DFT results

We ran PET-OMat-S (machine-learned potential) on BaAgIBr2 (space group C2/m, no. 12) and found that its transverse speed of sound in a polycrystal is 1.223 km/s and its elastic Debye temperature is 121.7 K.
When GeSi3C3Sn (space group R3m) is calculated with PET-OMAD-S (machine-learned potential), the elastic constant C44 is 78.23 GPa, the Poisson's ratio (Hill average) is 0.261, the Vickers hardness (empirical estimate) is 11.88 GPa, the longitudinal speed of sound in a polycrystal is 7.240 km/s, the transverse speed of sound in a polycrystal is 4.116 km/s and the elastic Debye temperature is 566.1 K.
We ran DFT-PBEsol on Mo3Co (space group Pm-3n) and found that its lowest optical phonon at the zone centre (negative if imaginary) is 109.8 cm⁻¹.
When KCd2InTeSe3 (space group Cm, no. 8) is calculated with DFT (r2SCAN), the volume is 33 Å³ per atom.
When NaAgHgGeSSe3 (space group P1, no. 1) (-2% biaxial strain in the (010) plane) is calculated with DSH+SOC, the computed band gap is 1.6 eV.
We ran PBEsol+D3(BJ) on BaS3 (space group Aea2) (-1.2% uniaxial strain along [010]) and found that its computed smallest direct gap is 0.961 eV. When BaS3 (P-421m) is measured, the optical gap is 2.6 eV (give or take 0.1, at room temperature, from a Tauc plot of transmittance, on a polycrystalline film).
We ran SevenNet-l3i5 (machine-learned potential) on NbMo2 (space group Cmcm, no. 63) and found that its volume is 17 Å³ per atom.
We ran DFT (LDA) on Nb2W2CN3 (space group Pm) and found that its density of states within about 0.2 eV of the Fermi level is 0.258 states/eV per atom.
We ran DFT-PBEsol on Mg4ZnO5 (space group R-3m) and found that its volume is 9 Å³ per atom.
We ran DFT-PBEsol on Ca2AlVO6 (space group Fm-3m, no. 225) (remark: without LO-TO splitting) and found that its highest zone-center phonon is 870 cm⁻¹.
When Rb4IrO4 (space group C2/m) is calculated with r2SCAN+rVV10, the magnetic moment is 0.3 μB per atom.
We ran PBE0 on ordered Cd0.25Hg0.25Zn0.5Te (space group P-42m, no. 111) and found that its computed band gap is 1.9 eV.
When In4AsBi3 (space group Pmm2, no. 25) is calculated with SevenNet-l3i5 (machine-learned potential), the formation energy is 0.0 eV per atom.
When TiPd3Au2 (space group Cmmm, no. 65) is calculated with SevenNet-l3i5 (machine-learned potential), the volume is 16 Å³ per atom.
We ran hybrid DFT (HSE06) on hexagonal magnesium diboride (+1.5% shear strain between [1-100] and [11-20]) and found that its lowest optical phonon at the zone centre (negative if imaginary) is 334.0 cm⁻¹.
When Mn2Pb3Se2Te3 (space group R3m, no. 160) is calculated with revPBE0 (remark: not the ground state), the computed band gap is 1.5 eV.
We ran PET-MAD-S 1.6 (machine-learned potential) on CdZn5S4Se2 (space group P3m1, no. 156) (remark: without LO-TO splitting) and found that its highest zone-center phonon is 334 cm⁻¹.
When Cs2PtCl2Br2 (space group Pmm2) (-3% biaxial strain in the (001) plane, other dimensions held) is calculated with PET-OMAD-S (machine-learned potential), the energy relative to the unstrained cell is 6.244 meV/atom and the mean in-plane stress, positive in tension is -0.955 GPa.
We ran DFT (r2SCAN) on Rh4Pt (space group I4/m, no. 87) (on the lattice of Rh4Ni) and found that its density of states within about 0.2 eV of the Fermi level is 1.233 states/eV per atom.
We ran DFT (LDA) on ordered MoS0.5Se1.5 (space group C2/m, no. 12) and found that its computed band gap is 0.0 eV.
We ran MACE-MPA-0 (machine-learned potential) on Ag2CdGeS4 (space group I-4, no. 82) and found that its lowest optical phonon at the zone centre (negative if imaginary) is 33.17 cm⁻¹.
We ran r2SCANh on wurtzite AlN (space group P63mc) (+1.5% shear strain between [0001] and [1-100]) and found that its computed smallest direct gap is 5.699 eV, its energy relative to the unstrained cell is 0.916 meV/atom and its shear stress is 1.904 GPa. In the lab, unstrained AlN (wurtzite, P63mc) shows a band gap of 6.2 eV (298 K).
We ran DFT-PBEsol on HfSnS2Se2 (space group C2/m, no. 12) (remark: doubtful: it includes the strain energy of another functional's geometry) and found that its formation energy is -0.9 eV per atom.
We ran DFT (r2SCAN) on strontium hafnium oxide (SrHfO3) (space group R3c, no. 161) (on the lattice of CaHfO3) (remark: without LO-TO splitting) and found that its highest zone-center phonon is 887 cm⁻¹.
When ordered Cd0.75Zn0.25Se (space group I-42m, no. 121) is calculated with MACE-MPA-0 (machine-learned potential), the formation energy is -0.7 eV per atom.
We ran DFT (LDA) on NbWS2Te2 (space group P-6m2, no. 187) and found that its density of states within about 0.2 eV of the Fermi level is 0.828 states/eV per atom.
We ran rev-vdW-DF2 on rhombohedral indium(II) selenide (-2.4% uniaxial strain along [11-20]) and found that its volume is 30 Å³ per atom.
We ran r2SCAN+rVV10 on ordered GeTe0.25S0.25Se1.5 (space group P3m1, no. 156) and found that its formation energy is -0.1 eV per atom.
When zincblende gallium(III) antimonide (at 4.5 GPa) is calculated with PET-OMat-S (machine-learned potential) (remark: without LO-TO splitting), the highest zone-center phonon is 234 cm⁻¹. Experimentally, GaSb (zinc blende, F-43m) at ambient pressure has a highest zone-centre phonon of 225.6 cm⁻¹ (Raman scattering).
When RbTlPdF3Br (space group Pm, no. 6) (+2% biaxial strain in the (001) plane) is calculated with DFT (r2SCAN), the longest distance from Rb to its first shell of neighbours is 2.935 Å and the strain normal to the (001) plane is -1.450 %.
We ran PBEsol on HSE06 bands + SOC on KRhS2 (space group P-3m1, no. 164) and found that its electron mobility at 300 K (mean over directions) is 114.7 cm²/(V s), its electron mobility at 300 K (in the basal plane) is 142.0 cm²/(V s), its electron mobility at 300 K (along c) is 59.94 cm²/(V s), its hole mobility at 300 K (mean over directions) is 15.73 cm²/(V s), its hole mobility at 300 K (in the basal plane) is 19.05 cm²/(V s) and its hole mobility at 300 K (along c) is 9.093 cm²/(V s).
We ran MACE-MPA-0+D3(BJ) (machine-learned potential) on K5AuBi2 (space group R-3m) and found that its shear modulus (Hill average) is 6.48 GPa, its Young's modulus (Hill average) is 17.44 GPa, its elastic constant C11 is 35.08 GPa, its elastic constant C12 is 16.45 GPa, its elastic constant C13 is 7.48 GPa and its elastic constant C33 is 36.67 GPa.